DFT results

FrOsF6 [R-3m, #166] by DFT-HSE06 -> average volume per atom 20.7 Å^3/atom
SrPbSe2 [P4/mmm] by DFT-PBEsol (remark: without LO-TO splitting) -> maximum zone-center phonon frequency (no LO-TO splitting) 156 cm^-1
MnAlSi [I4/mmm, #139], fixed MnGaSi cell by DFT-r2SCAN -> average distance from each atom to its closest neighbor 2.411 angstrom, ⟨d⟩ from the Al site to its 10 NNs 2.723 angstrom
BaZrO3 [R-3] by DFT-PBEsol -> average volume per atom 16.0 Å^3/atom [experimental value: BaZrO3 (Pm-3m): volume = 14.73 Å³/atom (diffraction)]